Crystal	Space group	System	Method	Result	experiment
ordered In0.4Ga0.6N	R3m, rhombohedral	uniaxial [11-20] strain of +0.5%	r2SCAN meta-GGA	average volume per atom 13.1 Å³ per atom	-
2H delafossite silver aluminate	-	(11-20)-plane biaxial strain: +1.2%	MS0	average volume per atom 11.2 Å³ per atom	unstrained AgAlO2 (P63/mmc): volume = 11.09 Å³/atom (diffraction)
ordered Cd0.25Zn0.75Te	I-42m, tetragonal	-	r2SCAN meta-GGA	calculated direct gap E_g,dir 1.614 eV	-
BaSr3Au4Sn4	C2/m, monoclinic	-	DFT (PBEsol)	ΔE_f -0.71 eV/atom	-